Simulation summary

| Formula | Symmetry | Case | Functional | Remark | Result | lab value |
|---|---|---|---|---|---|---|
| TaNb2N3 | R32 | under -1% of biaxial strain in the (0001) plane | DFT (PBEsol) | - | unit cell dimension a 5.026 Å; unit-cell edge length c 8.608 Å | - |
| HfZrO4 | P21 | - | DFT (PBEsol) | - | minimum distance between any two atoms 2.034 Å | - |
| FeNiB2 | Amm2 | point defect Ag_Ni, 1 in 6 | DFT (PBEsol) | - | unit cell dimension a 3.003 Å; length of lattice vector b 2.913 Å; unit-cell edge length c 7.367 Å; mean dopant-site bond length (CN = 7) 2.260 Å; per-atom volume change ΔV/V0 3.813 % | - |
| Ca2N | R-3m | - | r2SCAN meta-GGA | - | volume per atom 24.1 Å^3/atom | volume 24.02 Å³/atom (298 K, diffraction) |
| C15 HfZn2 | Fd-3m | neutral point defect V_Zn, 24-atom cell, Zn-rich | DFT (PBE) | doubtful: it includes the strain energy of another functional's geometry | E_form 1.60 eV | - |
| Ti4ZnSiC2 | P-6m2 | - | DFT (PBE) | - | DOS near EF (about ±0.4 eV) 0.514 states/eV per atom | - |
| BN | Fmm2 | two-dimensional crystal, 3 layers | DFT-LDA | doubtful: it includes the strain energy of another functional's geometry | cleaving energy 0.15 J/m^2 | - |
| Pb3S2Se | Immm | neutral point defect V_S, 30-atom cell, from the pure elements | DFT (PBEsol) | doubtful | E_form 1.85 eV | - |
| CdZnO2 | P3m1 | neutral point defect Li_i, 36-atom cell | DFT (PBEsol) | - | maximum change in position of a host atom 0.157 Å | - |
| HfSnS4 | P-42_1m | - | r2SCAN meta-GGA | - | volume per atom 22.9 Å^3/atom | - |
| Y2ScAlN4 | R-3m | neutral point defect Y_Sc, 32-atom cell | B3LYP | - | computed widest band gap in the vicinity of the Fermi level 1.680 eV; computed electronic gap between occupied and empty levels 1.680 eV | - |
| SiO2 | P1 | point defect Bi_Si (site 3 of 4), 25% Bi | DFT (PBEsol) | - | unit cell dimension a 5.025 Å; length of lattice vector b 7.824 Å; unit-cell edge length c 7.370 Å; mean dopant-site bond length (CN = 4) 2.119 Å; per-atom volume change ΔV/V0 10.18 % | - |
| (110)-oriented LiZn surface | Pm-3m | 4.3 Å film | DFT (PBEsol) | - | nearest-neighbor distance averaged over all atoms 2.615 Å; vertical distance between the film's topmost and bottommost nuclei 3.228 Å; minimum distance between any two atoms 2.507 Å | - |
| Nb4VSe8 | P6_3/mmc | point defect P_Se (3-fold site), 1 in 16 | r2SCAN meta-GGA | - | substitution energy E_sub 1.32 eV | - |
| Pt2S2SeTe | P3m1 | - | PBE+D3(BJ) | - | E_form -0.36 eV per atom | - |
| NiBr2 | R-3m | point defect In_Ni, 25% In | r2SCAN+rVV10 | - | M_tot per cell 5.019 μ_B; largest on-site spin moment 1.359 μ_B | - |
| Zn4Sn2SiGeO12 | R3 | - | DFT (PBEsol) | doubtful: it includes the strain energy of another functional's geometry | mixing energy relative to Zn2SnGeO6 and Zn2SnSiO6 in the R3 structure 3.367 meV atom⁻¹ | - |
| Li2TaNbO6 | R3 | - | AM05 | - | modulus of rigidity (Hill average) 75.90 GPa; VRH Young's modulus 185.9 GPa; Voigt-Reuss-Hill Poisson ratio ν_VRH 0.225; longitudinal sound speed in the polycrystalline material 5.978 km/s; isotropic aggregate VS 3.563 km/s; θD from elastic constants 533.6 K | - |
| orthorhombic Ba2SiO4 | Pnma | point defect La_Ba (20-fold site), 1 in 8 | HSE06@PBE | - | computed widest band gap in the vicinity of the Fermi level 5.463 eV; computed electronic gap between occupied and empty levels 1.197 eV; M_tot per cell 1 μ_B; largest on-site spin moment 0.231 μ_B | - |
| WMoSe4 | Pmma | two-dimensional crystal, 3 layers | optB86b-vdW | - | conduction band minimum below the vacuum level 4.16 eV | - |
| CoSi2 | - | slab cut parallel to the (110) plane, about 8 Å thick, with Ti for the outermost Si | DFT (PBEsol) | - | DOS near EF (about ±0.2 eV) 0.753 states/eV per atom | - |
| PdSe2 | Pa-3 | (010) surface, 6.3 Å film | DFT (PBE) | - | nearest-neighbor distance averaged over all atoms 2.489 Å; vertical distance between the film's topmost and bottommost nuclei 4.838 Å; minimum distance between any two atoms 2.458 Å | - |
| rutile VO2 | P4_2/mnm | neutral point defect H_i, 24-atom cell, O-rich | DFT (PBE) | - | E_form -0.31 eV | - |
| Na2PdC2 | P-3m1 | - | r2SCAN meta-GGA | - | unit cell dimension a 4.432 Å; unit-cell edge length c 5.252 Å | a = 4.464 Å (powder diffraction) |
| In2PSb | P3m1 | neutral point defect V_Sb (site 2 of 2), 32-atom cell, from the pure elements | r2SCAN meta-GGA | doubtful | E_form 1.99 eV | - |
| (100)-oriented TiNiSi2 surface | Pmmn | 3.8 Å film | DFT (PBE) | - | WF 4.78 eV | - |
| (0001)-oriented RhPd2 surface | P-3m1 | 6.7 Å film | DFT (PBE) | - | WF 5.07 eV | - |
| ZrNbC2 | R-3m | point defect Ti_Nb, 1 in 7 | r2SCAN meta-GGA | - | DOS near EF (about ±0.4 eV) 0.280 states/eV per atom | - |
| (110)-oriented HfZrN2 surface | P4/mmm | 9.0 Å film | DFT (PBEsol) | - | nearest-neighbor distance averaged over all atoms 2.197 Å; vertical distance between the film's topmost and bottommost nuclei 6.944 Å; minimum distance between any two atoms 2.118 Å | - |
| Hg2SiO4 | Fddd | two-dimensional crystal, 2 layers | HSE06@PBE | - | ionization potential 7.99 eV | - |
| VS2 | P-3m1 | two-dimensional crystal, 5 layers | PBE+D3(BJ) | - | DOS near EF (about ±0.2 eV) 0.684 states/eV per atom | - |
| InAlB4N6 | Cm | neutral B vacancy (site 4 of 4), 36-atom cell | DFT (PBEsol) | - | M_tot per cell 0.957 μ_B; largest on-site spin moment 0.263 μ_B | - |